{"formula": "rock-salt ZrC", "sg": "Fm-3m", "case": "uniaxial strain ∥ [111]: +1%", "xc": "rev-vdW-DF2", "volume per atom [Å3/atom]": 13.0, "expt.": "unstrained ZrC (Fm-3m): volume = 12.98 Å³/atom (298 K, diffraction)"}
{"formula": "LaRuGe2", "sg": "R-3m", "xc": "GGA-PBEsol", "volume per atom [Å3/atom]": 19.9}
{"formula": "InGa2Si", "sg": "Pmmm", "xc": "r²SCAN", "remark": "doubtful: the k-mesh, or the interpolation on it, may be too coarse", "near-Fermi-level density of states (DOS, window half-width ≈ 0.2 eV) [states/eV per atom]": 0.399, "Fermi velocity averaged over the Fermi surface [10⁵ m/s]": 9.954}
{"formula": "ordered NaSn0.5Ge0.5Te2", "sg": "Fmm2", "xc": "MACE-MPA-0 (machine-learned potential)", "volume per atom [Å3/atom]": 38.9}
{"formula": "ordered Zn0.75Hg0.25S0.25Se0.25Te0.5", "sg": "Cm", "xc": "r²SCAN", "enthalpy of formation [eV atom⁻¹]": -0.57}
{"formula": "Gd2BiO2", "sg": "I4/mmm", "xc": "HSE12", "softest optical mode frequency at q = 0 (negative if unstable) [cm-1]": 54.96}
{"formula": "Mn3CdN", "sg": "Pm-3m", "case": "cell parameters taken from Mn3ZnN", "xc": "LDA (VWN)", "near-Fermi-level density of states (DOS, window half-width ≈ 0.2 eV) [states/eV per atom]": 1.291, "spin polarisation of the electronic states near the Fermi level [%]": -22.09, "max. atomic spin moment ms [μB]": 2.179}
{"formula": "SrCaCd2", "sg": "Fm-3m", "xc": "GGA-PBEsol", "enthalpy of formation [eV atom⁻¹]": -0.32}
{"formula": "PdPtAgIn", "sg": "I4/mmm", "xc": "GGA-PBEsol", "softest optical mode frequency at q = 0 (negative if unstable) [cm-1]": 85.65}
{"formula": "LaSc2In3", "sg": "P4/mmm", "xc": "rMS-RPBEl", "remark": "doubtful: it includes the strain energy of another functional's geometry", "enthalpy of formation [eV atom⁻¹]": -0.52}
{"formula": "ordered Sr2ZnSb0.5As0.5Bi", "sg": "Cm", "xc": "PET-OMat-S (machine-learned potential)", "enthalpy of formation [eV atom⁻¹]": -0.77}
{"formula": "ordered CaLaAgSe0.5S2.5", "sg": "Cm", "xc": "WC", "effective mass of electrons [m0]": 0.44}
{"formula": "CN", "sg": "Pnnm", "case": "+0.8% equibiaxial strain in (010)", "xc": "r²SCAN", "volume per atom [Å3/atom]": 6.2}
{"formula": "MgPb2SnSe4", "sg": "C2/m", "case": "at 1 gigapascals", "xc": "M06-HF", "calculated bandgap [eV]": 4.61}
{"formula": "Ba2YTaO6", "sg": "C2/m", "xc": "LDA", "remark": "doubtful", "harmonic average of the effective mass of holes over crystal directions [m0]": 1.792}
{"formula": "Ag2TiSe3", "sg": "Imm2", "xc": "GGA-PBEsol", "remark": "without LO-TO splitting", "highest optical phonon frequency at Γ [cm-1]": 334}